First-principles data

| crystal | space group | case | experimental value | functional | remark | result |
|---|---|---|---|---|---|---|
| Ag2MnTeO6 | P-31c | - | - | r2SCAN+U | - | ΔH_f -1.1 eV/atom |
| SbO(PO4) | P4/n | - | - | r2SCAN+rVV10 | - | bulk modulus B 131 GPa |
| Sc7PbB12Bi | P3m1 | - | - | r2SCAN+rVV10 | - | average volume per atom 12 Å³/atom |
| ScTi2VO6 | R3 | (10-14) surface | - | DFT-r2SCAN | - | surface energy per unit area 1.4 J/m² |
| LuYTe3 | R3m | - | - | HSE06+D3 | - | average volume per atom 32 Å³/atom |
| DyFeSi | P4/nmm | compare: mixture | - | DFT (LDA) | 4f moments left out | maximum local magnetic moment (LDA) 0.00 μB |
| AlV3O9(001) surface | C2/c | - | - | DFT-r2SCAN | - | surface energy per unit area 0.6 J/m² |
| Zr3Ti4N8 | R-3m | - | - | DFT-r2SCAN | - | density ρ 5.76 g cm⁻³; signed distance to the hull of all other phases (positive above) 55 meV atom⁻¹; cohesive energy of the solid 6.76 eV/atom; DOS at the Fermi level 0.29 per eV per atom |
| Ba2Sr3V3O13 | P-1 | - | - | r2SCAN+U | - | average volume per atom 16 Å³/atom |
| Zr4AlC2 | Cmcm | - | - | DFT-r2SCAN | - | shear modulus μ 101 GPa; tensile modulus 247 GPa |
| KNaTaNbO6 | P42mc | - | - | DFT-r2SCAN | - | density ρ 5.69 g cm⁻³; signed distance to the hull of all other phases (positive above) 18 meV atom⁻¹; cohesive energy of the solid 6.16 eV/atom |
| Os5Pd2 | R-3m | - | - | DFT-r2SCAN | - | shear modulus μ 140 GPa; tensile modulus 368 GPa |
| Y4PoTe5 | F222 | - | - | DFT-HSE06 | - | calculated minimum direct energy gap 1.05 eV; calculated band gap including spin-orbit coupling 0.56 eV |
| Nb2HgZn5(112) surface | P4/mmm | - | - | DFT-r2SCAN | - | CH4 adsorption energy ΔE_ads in the molecular state from r2SCAN -0.40 eV |
| Ba6SrCuSn8O24 | Cmcm | - | - | r2SCANh | the magnetic order is undecided | net magnetic moment μ 0.0 Bohr magnetons per atom |
| Ac3Ta3N8 | P4/mbm | - | - | DFT-r2SCAN | - | average volume per atom 15 Å³/atom |
| MnZnSb | P21/m | - | MnZnSb (ZrSiSe type, P4/nmm): density 7.11 g/cm³ (refined occupancies Mn 0.889, Zn 0.942, X-ray diffraction) | DFT-r2SCAN | - | density ρ 7.09 g cm⁻³; signed distance to the hull of all other phases (positive above) 38 meV atom⁻¹; DOS at the Fermi level 0.40 per eV per atom |
| In4AsP3 | P-43m | - | - | r2SCAN+rVV10 | - | calculated E_g 0.8 eV |
| CsBa6TiRu4O18 | P3m1 | - | - | r2SCAN+rVV10 | - | net magnetic moment μ 0.0 Bohr magnetons per atom |
| Tl2W2O7 | P21/c | - | - | r2SCAN+U+rVV10 | - | bulk modulus B 69 GPa |
| Ba2La3As3S2 | I4/mmm | face: (0 0 1) | - | r2SCAN+rVV10 | - | Wulff-shape surface energy Σγ_hkl A_hkl/ΣA_hkl 0.53 J/m²; dominant facet family's share of the equilibrium crystal shape (ECS) area 56 %; particle flatness (Wulff model) 1.54; elongation of the equilibrium morphology 1; E_f of a 5 nm nanoparticle -1.896 eV/atom; area fraction of {001} facets in the Wulff shape 43 % |
| PbHfS3 | Pnma | - | volume 23.40 Å³/atom (diffraction) | HSEsol | - | average volume per atom 22 Å³/atom |
| olivine-type Ca2GeS4 | - | - | - | DFT-HSE06 | - | calculated minimum direct energy gap 3.73 eV; calculated band gap including spin-orbit coupling 3.68 eV |
| Th2SnO5 | P4/nmm | - | - | DFT-r2SCAN | - | average volume per atom 16 Å³/atom |
| Ca2Ir2Sn | C2/c | - | - | DFT-r2SCAN | - | shear modulus μ 39 GPa; tensile modulus 101 GPa |
| MnPtB | Cmcm | (101) surface | - | DFT-r2SCAN | - | WF 4.9 eV |
| ZnAlON | Pmn21 | substitutional beryllium impurity at the aluminum site (BeAl) | - | the study of a defect (r2SCAN, against HSE06's band edges, with one trapped carrier's self-interaction removed) | - | dopant formation energy ΔE_f at E_F = E_VBM + E_g/2 2.30 eV |
| Sc3Mn4Fe14In4Sn14 | Amm2 | - | - | DFT-r2SCAN | - | net magnetic moment μ 0.0 Bohr magnetons per atom |
| Sc3Re2Si3 | Cmcm | - | - | DFT-r2SCAN | the magnetic order is undecided | highest magnetic moment on any atom 0.21 μB; μ_0M 0.05 T; unsigned degree of spin polarisation at E_F 8 %; energy by which FM order is favored over the best competing order 1 meV per magnetic atom |
| CsTh6Al7Ge2Si9 | P-6m2 | - | - | DFT-r2SCAN | - | average volume per atom 22 Å³/atom |
| Cs4CdSb4As10(021) surface | C2 | - | - | r2SCAN+rVV10 | perhaps lowered by a distortion | surface energy per unit area 0.2 J/m² |
| MnCo4Ge6 | I-42m | - | - | DFT-r2SCAN | - | average volume per atom 14 Å³/atom |